Computed values

DD-PBE0 run on Sr4As2HBr (space group No. 166) finished: calculated band gap = 2.5 eV
MACE-MPA-0 (machine-learned potential) run on In2ScAl2N5 (space group No. 160) finished: lowest optical-branch frequency at the BZ center (negative for an imaginary mode) = 56.41 cm-1
r²SCAN run on AuIn2 (space group Fm-3m), +1% biaxial strain in the (110) plane, other dimensions held (remark: without LO-TO splitting) finished: maximum zone-center phonon frequency (no LO-TO splitting) = 113 cm-1
r2SCAN+SOC run on Bi2Te2Se (space group No. 71) finished: formation energy from the elements = -0.2 eV per atom [experiment: Bi2Te2Se (R-3m): formation enthalpy -102 kJ/mol (at 298 K, by electromotive force measurements)]